Simulation summary

Calculations on the (11-20) surface of Sr2CuGa in R3m (4.3 Å film) with HISS yield a computed energy gap of 0.00 eV. Calculations on CsRbMgCrH6 in P3m1 with DFT-PBEsol yield a polycrystalline transverse sound velocity of 1.944 km/s and a Debye temperature ΘD from the average sound velocity of 253.3 K. With DFT-PBEsol, we obtain for the (110) facet of MgCa4 in I4/m (20.3 Å film) a vacuum work function of 2.92 eV. Calculations on a sheet of UNI in P4/nmm (1 layer) with rVV10 yield a formation enthalpy of -1.55 eV per atom. Calculations on a neutral vacant Mg site (VMg) (site 1 of 2) in Ti2HfMg3N6 in C2/m (48-atom cell) with DFT (r2SCAN) yield a mean outward relaxation of the nearest neighbours around the defect of 0.094 Å and a maximum host-atom displacement of 0.108 Å. Calculations on Bi substituting for Mo in HfMoO4 in I41/amd (1 in 4) with DFT (r2SCAN) yield an a of 5.055 Å, a unit-cell edge length c of 10.13 Å, a mean distance between the dopant and its 8 nearest neighbours of 2.335 Å and a ΔV/V (per-atom volumes) of 3.864 %. With PET-OMAD-S (machine-learned potential), we obtain for Cs2PdTe2 in Immm a formation enthalpy of -0.81 eV per atom. Calculations on a Br-for-Se substitution (BrSe) (site 3 of 8) in SnZrHf2Se8 in P3m1 (1 in 24) with HSE06+D3(BJ) (remark: doubtful) yield a computed width of the largest electronic gap close to EF of 0.642 eV, a cell spin magnetic moment of 0.500 μ_B and a largest atomic spin magnetic moment of 0.117 μ_B. Calculations on the (11-20) facet of ZnNiBa2 in R3m (8.7 Å film) with hybrid DFT (HSE06) yield a computed energy gap of 0.00 eV. With PBEsol+DMFT, we obtain for In2CoSc3 in P4/mmm a long-time d-shell moment in the paramagnet (maximum over sites) of 0.610 μ_B and a largest instantaneous d-shell moment m_inst of 1.512 μ_B. Calculations on the (110) facet of Ni3Sc2Y in P4/mmm (6.8 Å film) with HSE12s (remark: doubtful) yield a density of states within about 0.2 eV of the Fermi energy of 0.617 states/eV per atom. With DFT (LDA), we obtain for an As-for-Co substitution (AsCo) in L21 Co2MnGe (6.25% As) a density of states within about 0.4 eV of the Fermi energy of 0.606 states/eV per atom, a spin polarization P close to the Fermi level of 5.03 %, a cell spin magnetic moment of 40.2 μ_B and a largest atomic spin magnetic moment of 2.994 μ_B. Calculations on Sn3PtBa in Fmm2 with DFT (r2SCAN) yield a Debye temperature ΘD from the average sound velocity of 208.0 K. With hybrid DFT (HSE06), we obtain for Ti3TaAl2N2 in P3m1 a density of states within about 0.4 eV of the Fermi energy of 0.322 states/eV per atom. Calculations on neutral interstitial O (O_i) in Pd3YMg2 in P4/mmm (24-atom cell, from the pure elements) with r2SCAN+D3(BJ) yield an E_form of -4.31 eV. Calculations on ZnCu2SiSe4 in Pmn21 with mBEEF yield a computed width of the largest electronic gap close to EF of 1.043 eV and a computed ε(lowest unoccupied) − ε(highest occupied) of 1.043 eV. When it is measured, the band gap is 2.35 eV (roughly, a direct gap, at room temperature, by electrolyte electroreflectance, on a single crystal). With DFT (r2SCAN), we obtain for a Nb-for-Ti substitution (NbTi) (site 2 of 2) in ordered Hf0.25Zr0.25Ti0.5N in P4mm (1 in 8) a density of states within about 0.4 eV of the Fermi energy of 0.380 states/eV per atom. Calculations on Pb substituting for Ti in Ti2AlN in P63/mmc (2.78% Pb) with DFT (r2SCAN) yield a density of states within about 0.4 eV of the Fermi energy of 0.419 states/eV per atom. Calculations on In2PdPt2Zr3Mg in Amm2 with DFT (r2SCAN) yield an atomic volume of 19.3 Å³/atom. With DFT (r2SCAN), we obtain for Sn3ZrZn2O10 in Cm an atomic volume of 13.2 Å³/atom. Calculations on a neutral vacant Bi site (VBi) in BiCaBaBr in R-3m (32-atom cell) with DFT (r2SCAN) yield a cell spin magnetic moment of 1 μ_B and a largest atomic spin magnetic moment of 0.053 μ_B. Calculations on the (100) facet of Ni2SrP2 in I4/mmm (11.7 Å film) with hybrid DFT (HSE06) (remark: doubtful: it includes the strain energy of another functional's geometry) yield a surface energy per unit area of 0.99 J m⁻². With DFT-PBEsol, we obtain for a neutral vacant Te site (VTe) (next to 3 Cd and 1 Zn) in ordered Cd0.5Hg0.25Zn0.25Te in Pm (32-atom cell, from the pure elements) an E_form of 2.35 eV. With hybrid DFT (HSE06), we obtain for the (010) facet of Sn3Pd2Sr3 in C2/m (9.3 Å film) a computed energy gap of 0.00 eV. Calculations on Zr substituting for Sr (8-fold site) in Sr5In3 in Fmmm (1 in 20) with r2SCAN+SOC yield a density of states within about 0.4 eV of the Fermi energy of 0.938 states/eV per atom. Calculations on the (010) facet of Al3La3Si in Imm2 (4.4 Å film) with DFT (r2SCAN) yield a surface energy per unit area of 1.13 J m⁻². Calculations on a Bi-for-Pb substitution (BiPb) in NbTiPb2O6 in P4/mmm (1 in 8) with DFT-PBEsol yield a substitutional energy of 1.65 eV. Calculations on a Pt-for-Cd substitution (PtCd) in CdCN2 in R-3m (1 in 16) with N12-SX yield a computed width of the largest electronic gap close to EF of 2.070 eV, a computed ε(lowest unoccupied) − ε(highest occupied) of 2.070 eV, a cell spin magnetic moment of 2 μ_B and a largest atomic spin magnetic moment of 1.278 μ_B. With optPBE-vdW, we obtain for a neutral H interstitial in La3CuN3 in P4/mmm (28-atom cell, from the pure elements) (remark: doubtful: it includes the strain energy of another functional's geometry) an E_form of -0.16 eV. With DFT (r2SCAN), we obtain for a Mg-for-Ta substitution (MgTa) in TaSi2 in P3212 (1 in 9) an a of 4.774 Å, a unit-cell edge length c of 6.615 Å, a mean distance between the dopant and its 10 nearest neighbours of 2.730 Å and a ΔV/V (per-atom volumes) of 0.766 %. With DFT-PBEsol, we obtain for the (100) surface of SrLaAgSe3 in P21/m (7.6 Å film) a CBM depth below vacuum of 3.75 eV. Calculations on the (111) facet of bcc V (7.7 Å film) with r2SCAN+D3(BJ) yield a surface energy per unit area of 3.54 J m⁻². Experiment gives V (bcc, Im-3m) a mean surface energy of 2.5 J/m².